Computed values

4H-SiC [P63mc, no. 186], +2.25% (0001) biaxial strain, out-of-plane dimension fixed / HSE06@PBE / computed band gap Eg 3.1 eV [observed: unstrained SiC (4H polytype, P63mc): band gap 3.26 eV]
Pt3PdSi4 [Pmc21, no. 26], uniaxially strained by -1.5% along [100] / PBEsol / electronic density of states near the Fermi level (within about 0.4 eV) 0.255 states/eV per atom / strain energy 1.512 meV per atom / longitudinal stress in uniaxial tension (+) or compression (−) -2.207 GPa
Ga3PAsSb [Imm2, no. 44], -0.5% equibiaxial strain in (001) / PET-OMat-S+D3(BJ) (machine-learned potential) / volume per atom 24 Å³ per atom
Ga4P2AsSb [I-4, no. 82], -0.8% equibiaxial strain in (110) / PBEsol / hole effective mass mh* harmonically averaged over directions 0.129 m_e / strain energy 1.533 meV per atom / average in-plane stress (tensile positive) -1.244 GPa
GaAlN2 [P3m1, no. 156], uniaxially strained by -1.5% along [11-20] / PET-MAD-S 1.6 (machine-learned potential) / volume per atom 11 Å³ per atom
CoZnO2 [P3m1, no. 156] / PBE (remark: not the ground state) / highest spin moment of any atom 2.525 μB / mean Fermi speed 1.003 10⁵ m/s
CuO4I [I-42m] / PBE+D3(BJ) / volume per atom 14 Å³ per atom
Al6Te2Se3S [Cm] / PET-OMAD-S+D3(BJ) (machine-learned potential) / enthalpy of formation -0.5 eV atom⁻¹
SrNaIn2 [Fm-3m, no. 225], uniaxially strained by -2.4% along [110] / r2SCAN / volume per atom 30 Å³ per atom
GeSiO4 [P-3m1, no. 164] / r2SCAN / volume per atom 19 Å³ per atom
Zr4C3N [Pm-3m, no. 221] / PET-OMAD-S (machine-learned potential) / volume per atom 12 Å³ per atom
Ge7Si3 [R3m, no. 160] / PBE / volume per atom 23 Å³ per atom
Sc4In3N7 [C2/m] / optB88-vdW / computed band gap Eg 1.4 eV
IrWO5 [Amm2, no. 38] / SevenNet-l3i5 (machine-learned potential) / G_VRH 64.43 GPa / Hill-averaged Young's modulus 173.8 GPa / Poisson's ratio (Voigt–Reuss–Hill average) 0.349 / longitudinal wave velocity of the polycrystalline aggregate 5.882 km s⁻¹ / isotropic aggregate VS 2.833 km s⁻¹ / ΘD (elastic) 398.5 K
HgZnSTe [R3m, no. 160] / r2SCAN / electronic density of states near the Fermi level (within about 0.2 eV) 0.050 states/eV per atom
2H-InAs / PET-OMat-S+D3(BJ) (machine-learned potential) (remark: without LO-TO splitting) / highest optical phonon frequency at Γ 209 cm⁻¹ [observed: InAs (P63mc): highest zone-centre phonon 217.2 cm⁻¹ (nanostructure, 78 K, Raman scattering)]